First-principles data

## Ta2WN3 (P-6)
PET-OMat-S (machine-learned potential) results
volume: 11.3 Å³ per atom

## OsSe4 (C2/m)
r2SCAN results
volume: 22.0 Å³ per atom

## hexagonal MoW2Se6 (P-6m2), at 1 GPa
r2SCAN+D3(BJ) results
volume: 20.6 Å³ per atom

## orthorhombic ZrAg3Se4 (Fmm2)
PET-OMat-S (machine-learned potential) results
volume: 27.9 Å³ per atom

## Hg3S2Se (P63mc)
MS0 results
volume: 27.1 Å³ per atom

## orthorhombic MnBAsO (Pmc2_1)
CHGNet 0.3.0 (machine-learned potential) results
remark: doubtful: it relaxed to a cell whose proportions differ from the given one's by over 8%
volume: 14.4 Å³ per atom

## hexagonal SrBaNH (P6_3mc)
LDA results
volume: 20.4 Å³ per atom

## cubic HfSiO4 (F-43m)
SCAN+rVV10 results
volume: 22.6 Å³ per atom
measured: HfSiO4 (I41/amd): volume 10.73 Å³/atom (diffraction)

## triclinic C16H22Br6F2As2Sn (P-1)
r2SCAN+D3(BJ) results
volume: 13.6 Å³ per atom

## cubic BiInRb2Cl6 (Fm-3m)
r2SCAN results
volume: 35.6 Å³ per atom

## monoclinic PdCo4Fe3 (Pm), ε_biax = +0.75% in the (001) plane
PBEsol results
volume: 11.4 Å³ per atom

## orthorhombic Al2CoCu2Nb (Pmma)
SevenNet-0 (machine-learned potential) results
volume: 13.4 Å³ per atom

## trigonal Cd2PbS3 (P3m1)
MS0 results
volume: 28.6 Å³ per atom

## HfTi5Sn4 (P4/m), +1.5% biaxial strain in the (001) plane
r2SCAN results
volume: 20.1 Å³ per atom

## tetragonal PdRu3Sc4 (I4/mmm)
PBEsol results
volume: 16.1 Å³ per atom

## Hf8Ru3Zn (P4/mmm)
MACE-MPA-0 (machine-learned potential) results
volume: 18.9 Å³ per atom

## cubic LaMg2Nd (Fm-3m)
PBEsol results
remark: not the ground state
volume: 29.3 Å³ per atom

## orthorhombic MoW3O12 (Pmmm), ε_biax = -1.6% in the (010) plane
PBEsol results
volume: 13.5 Å³ per atom

## monoclinic W3TaS4Te4 (Pm)
r2SCAN+D3(BJ) results
volume: 22.2 Å³ per atom

## monoclinic Ga5InP2As4 (Pm), ε_biax = +1.2% in the (001) plane
GFN1-xTB (tight binding) results
volume: 24.0 Å³ per atom

## rhombohedral PbRbBr3 (R-3c)
MACE-MPA-0 (machine-learned potential) results
volume: 41.0 Å³ per atom

## tetragonal NbTi2Sb (P4/mmm)
PET-OMat-S (machine-learned potential) results
volume: 18.3 Å³ per atom

## rhombohedral Al2V3C2N3 (R3m), ε_biax = -2% in the (10-10) plane
r2SCAN results
volume: 8.4 Å³ per atom

## Zn6S3SeTe2 (Cm)
PET-OMat-S (machine-learned potential) results
volume: 23.8 Å³ per atom